Simulation summary

According to r²SCAN+rVV10, Ta2Te3 (R-3m) has a V/N of 24.6 Å³/atom. Experiment gives Ta2Te3 (C2/m) a volume of 25.83 Å³/atom (diffraction).

At the r²SCAN+U level, Li12Fe16SiO32 (P-43m, #215) shows a V/N of 9.6 Å³/atom.

At the HSE06 level, La3CuSiS7 (P63) shows a V/N of 22.5 Å³/atom.

According to r²SCAN+rVV10, Ca4GeTeSeS3 (P4/nmm) has a V/N of 24.3 Å³/atom.

According to r²SCAN+U, Ba7BiCu4Ir4O24 (P4_2, #77) has a V/N of 13.4 Å³/atom.

According to r2SCAN, VReN3 (Cmcm) has a V/N of 9.6 Å³/atom.

According to HSE06, PdTi16V7O40 (P-1, #2) has a V/N of 10.7 Å³/atom.

At the r²SCAN+rVV10 level, Sn (Ia-3) shows a V/N of 31.6 Å³/atom. As measured, Sn (I41/amd) has a volume of 27.05 Å³/atom (diffraction).

According to r2SCAN, FePt3Ga4 (R3, #146) has a V/N of 14.7 Å³/atom.

At the PBEsol level, Zr4Si5Se3 (P4mm, #99) shows a V/N of 17.8 Å³/atom.

At the r²SCAN+rVV10 level, RbSnBi (P6_3mc, #186) shows a V/N of 40.1 Å³/atom.

According to r2SCAN, LiLa2TaO6 (P21/c) has a V/N of 12.9 Å³/atom.

At the r2SCAN level, Pb(CO3)2 (R-3, #148) shows a V/N of 12.6 Å³/atom.

At the r2SCAN level, MgS (P6_3/mmc, #194) shows a V/N of 21.1 Å³/atom. Experimentally, MgS (Fm-3m) has a volume of 17.61 Å³/atom (diffraction).

According to r2SCAN, CaBe2Ge2-type HoIr2Si2 has a V/N of 16.4 Å³/atom.

According to r2SCAN, ErPdGa2 (Cmcm, #63) has a V/N of 17.9 Å³/atom.

At the r²SCAN+rVV10 level, RbNbTeO6 (P-4m2, #115) shows a V/N of 15.0 Å³/atom.

According to r²SCANh, Sc2Se3 (Fddd, #70) has a V/N of 24.2 Å³/atom.

At the r2SCAN level, CaLaGe3 (Cmcm, #63) shows a V/N of 24.2 Å³/atom.

At the r²SCANh level, Gd2MgHfO6 (P2_1/c, #14) shows a V/N of 12.3 Å³/atom.

According to r²SCAN+rVV10, Pd4InAl (Pmn2_1, #31) has a V/N of 15.3 Å³/atom.

According to r²SCAN+rVV10, LiAgSiS3 (P21/c) has a V/N of 20.6 Å³/atom.

According to r2SCAN, AcAlF6 (R-3) has a V/N of 12.1 Å³/atom.

At the r2SCAN level, ZnGa2P2S (Pmn2_1, #31) shows a V/N of 20.1 Å³/atom.